DFT results

r²SCAN+D3(BJ) run on S1 Se1 Sn1 (#156) finished: unit-cell edge length a = 3.742 Å, lattice parameter c = 24.40 Å
DFT-r2SCAN run on Mg1 O3 V1 (#63), titanium on the vanadium site, substituted fraction x = 1/6 finished: unit-cell edge length a = 5.268 Å, lattice parameter b = 10.11 Å, lattice parameter c = 5.234 Å, average distance from the dopant site to its nearest neighbor = 1.700 Å, volumetric strain based on volume per atom = 0.492 %
DFT-r2SCAN run on TaWMo2N4 (P-3m1) finished: unit-cell edge length a = 2.853 Å, lattice parameter c = 11.56 Å
DFT-r2SCAN run on Heusler NbRu2Al, cadmium on the aluminum site, substituted fraction x = 1/8 finished: unit-cell edge length a = 6.175 Å, average distance from the dopant site to its 8 nearest neighbors = 2.739 Å, volumetric strain based on volume per atom = 1.041 %
DFT-r2SCAN run on F6 Ga1 Tl1 (#148) finished: unit-cell edge length a = 5.109 Å, lattice parameter c = 14.14 Å
r²SCAN+rVV10 run on Ge2MnSe4 (R-3m) finished: unit-cell edge length a = 3.711 Å, lattice parameter c = 38.55 Å
DFT-r2SCAN run on Mo5 Ta1 Ti2 (#69) finished: unit-cell edge length a = 6.322 Å, lattice parameter b = 6.316 Å, lattice parameter c = 12.73 Å, volumetric mass density = 9.886 g/cm^3, nearest-neighbor distance averaged over all atoms = 2.736 Å, Ti–neighbour distance averaged over the 8 closest atoms = 2.750 Å
DFT-PBEsol run on In2 Pt9 Zn1 (#123), silver on the platinum site (site 1 of 4), substituted fraction x = 1/18 finished: unit-cell edge length a = 3.977 Å, lattice parameter c = 11.78 Å, average distance from the dopant site to its 12 nearest neighbors = 2.766 Å, volumetric strain based on volume per atom = 0.410 %
DFT-r2SCAN run on Cu1 Ga2 Ir2 Ni1 Ti2 (#115) finished: unit-cell edge length a = 4.267 Å, lattice parameter c = 6.044 Å
DFT-r2SCAN run on TaNbCN (P3m1) finished: unit-cell edge length a = 2.999 Å, lattice parameter c = 5.734 Å, volumetric mass density = 11.15 g/cm^3, nearest-neighbor distance averaged over all atoms = 2.239 Å, shortest interatomic distance d_min = 2.232 Å
DFT-r2SCAN run on InAlPSb (Cc) finished: unit-cell edge length a = 8.535 Å, lattice parameter b = 8.527 Å, lattice parameter c = 7.275 Å
DFT-r2SCAN run on manganese titanate (#62) (remark: not the ground state) finished: unit-cell edge length a = 5.338 Å, lattice parameter b = 7.490 Å, lattice parameter c = 5.148 Å, volumetric mass density = 4.866 g/cm^3, nearest-neighbor distance averaged over all atoms = 1.993 Å, shortest interatomic distance d_min = 1.959 Å [measured: MnTiO3 (ilmenite, R-3): density = 4.5 g/cm³]
r²SCAN+D3(BJ) run on Nb1 S6 Se2 W3 (#156), phosphorus on the selenium site (site 2 of 2), substituted fraction x = 1/8 finished: unit-cell edge length a = 3.241 Å, lattice parameter c = 24.80 Å, average distance from the dopant site to its 3 nearest neighbors = 2.422 Å, volumetric strain based on volume per atom = -0.707 %
DFT-r2SCAN run on Ga3 La2 Pt4 Si1 (#21), germanium on the gallium site (5-fold site), substituted fraction x = 1/9 finished: unit-cell edge length a = 5.952 Å, lattice parameter b = 6.352 Å, lattice parameter c = 10.16 Å, average distance from the dopant site to its 5 nearest neighbors = 2.531 Å, volumetric strain based on volume per atom = -0.161 %
r²SCAN+D3(BJ) run on Al1 Br4 (#2), chlorine on the bromine site (site 2 of 4), 4.17% Cl substitution finished: unit-cell edge length a = 6.750 Å, lattice parameter b = 7.108 Å, lattice parameter c = 7.357 Å, average distance from the dopant site to its nearest neighbor = 2.102 Å, volumetric strain based on volume per atom = -0.681 %
DFT-r2SCAN run on CaZn2Al2 (P4/nmm), Sn substituting for Zn (5-fold site), 12.5% Sn finished: unit-cell edge length a = 4.201 Å, lattice parameter c = 11.23 Å, average distance from the dopant site to its 5 nearest neighbors = 2.778 Å, volumetric strain based on volume per atom = 3.203 %
DFT-r2SCAN run on Ba2AuSe (Cmcm), Cl substituting for Se, 1 in 8 finished: unit-cell edge length a = 4.548 Å, lattice parameter b = 25.77 Å, lattice parameter c = 4.820 Å, average distance from the dopant site to its 6 nearest neighbors = 3.366 Å, volumetric strain based on volume per atom = -0.929 %
DFT-r2SCAN run on Ca2 Ni4 P3 Zn1 (#115) finished: unit-cell edge length a = 3.947 Å, lattice parameter c = 9.297 Å
DFT-HSE06 run on Pb3O4 (Pbam) finished: unit-cell edge length a = 7.148 Å, lattice parameter b = 9.945 Å, lattice parameter c = 3.439 Å
DFT-PBEsol run on half-Heusler TmPtSb finished: unit-cell edge length a = 6.522 Å, volumetric mass density = 11.63 g/cm^3, nearest-neighbor distance averaged over all atoms = 2.824 Å, shortest interatomic distance d_min = 2.824 Å
DFT-PBEsol run on LiNbO3-type zinc metatitanate finished: unit-cell edge length a = 5.076 Å, lattice parameter c = 13.73 Å, volumetric mass density = 5.244 g/cm^3, nearest-neighbor distance averaged over all atoms = 1.894 Å, Ti–neighbour distance averaged over the 3 closest atoms = 1.865 Å [measured: a = 5.095, c = 13.718 Å (LiNbO3 type); ZnTiO3 (R-3): density = 5.16 g/cm³]
DFT-r2SCAN run on two-layer pseudowollastonite (calcium metasilicate) (#15), gallium on the silicon site (site 1 of 2), substituted fraction x = 1/6 finished: unit-cell edge length a = 11.90 Å, lattice parameter b = 6.876 Å, lattice parameter c = 10.56 Å, average distance from the dopant site to its 4 nearest neighbors = 1.823 Å, volumetric strain based on volume per atom = 1.629 %
r²SCAN+rVV10 run on GeBi4Te7 (P-3m1) finished: unit-cell edge length a = 4.359 Å, lattice parameter c = 24.41 Å [measured: a = 4.348, c = 23.92 Å]
DFT-r2SCAN run on SrSiO3 (Pm-3m), Mn substituting for Si, 1 in 8 finished: unit-cell edge length a = 3.676 Å, average distance from the dopant site to its 6 nearest neighbors = 1.903 Å, volumetric strain based on volume per atom = 1.524 %